## ordered Si₀.₅Sn₀.₅ (space group Cm)
PET-OMAD-S (machine-learned potential) results
volume: 26.7 Å³ per atom

## CaMnBi2 (space group P4/nmm)
DFT-PBEsol results
remark: not the ground state
volume: 25.8 Å³ per atom
measured: volume 28.05 Å³/atom (diffraction)

## Sc2In (space group P63/mmc)
vdW-DF-cx results
volume: 22.6 Å³ per atom

## Cr₅BSi₃ (space group P6₃/mcm)
DFT-PBE results
volume: 11.1 Å³ per atom

## spinel LiTi₂O₄, biaxial ε∥ = +3%, (001) plane
DFT-PBE results
volume: 11.1 Å³ per atom
measured: unstrained LiTi2O4 (Fd-3m): volume 10.55 Å³/atom (diffraction)

## beta-Cu2HgI4 (space group I-42m), -2.4% uniaxial strain along [110]
DFT-PBE results
volume: 34.5 Å³ per atom
measured: unstrained Cu2HgI4 (I-42m): volume 32.45 Å³/atom (diffraction)

## LuVHg (space group I4mm)
PET-OMat-S (machine-learned potential) results
remark: not the ground state
volume: 21.4 Å³ per atom

## spinel Mg₂VO₄, in the ferromagnetic phase
DFT (LDA) results
volume: 10.0 Å³ per atom

## ZrV₄N₅ (space group Immm), +1.2% [100] uniaxial strain
MACE-MPA-0 (machine-learned potential) results
volume: 9.5 Å³ per atom

## Pb6SnS7 (space group R-3), -3% uniaxial strain along [11-20]
DFT-PBEsol results
volume: 25.1 Å³ per atom

## K₂AuScCl₆ (space group Fm3̄m)
DFT-PBE results
volume: 28.6 Å³ per atom

## Hg₄Cr₂As₃I₃ (space group Pm), biaxial ε∥ = -0.75%, (100) plane
DFT-PBEsol results
volume: 29.9 Å³ per atom